HSE06 run on monoclinic Cu2GeO4 [No. 15], +2.4% [100] uniaxial strain finished: calculated minimum direct band gap = 3.754 eV, largest atomic spin magnetic moment = 0.767 μ_B, ΔE vs. the undeformed cell = 5.181 meV atom⁻¹, uniaxial tensile stress (negative in compression) = 6.440 GPa; vs lab value: unstrained Cu2GeO4 (I41/amd): ordered moment 0.89 μB (for Cu, 2 K, neutron powder diffraction)
r2SCAN run on trigonal ordered Cd0.25Zn0.75Te [No. 156] finished: calculated minimum direct band gap = 1.407 eV